DFT results

[PET-OMat-S (machine-learned potential)] CaLaTeSe [R3m]: bulk modulus B_0 = 49 GPa
[PET-MAD-S 1.6 (machine-learned potential)] SrCaPt2Cd [Imm2]: bulk modulus B_0 = 70 GPa
[HSE] NaMgAu2In2 [P-3m1]: bulk modulus B_0 = 54 GPa
[GGA-PBEsol] scheelite ZrGeO4: bulk modulus B_0 = 224 GPa [experiment: bulk modulus 238 GPa (high-pressure angle-dispersive powder X-ray diffraction)]
[MACE-MPA-0 (machine-learned potential)] InGa6P7 [Imm2]: bulk modulus B_0 = 78 GPa
[GGA-PBEsol] RbCdInF6 [P312, No. 149]: bulk modulus B_0 = 27 GPa
[PET-OMat-S (machine-learned potential)] ScNi2Al [P4/mmm, No. 123]: bulk modulus B_0 = 125 GPa
[GGA-PBEsol] TaAgPd [Ama2, No. 40]: bulk modulus B_0 = 202 GPa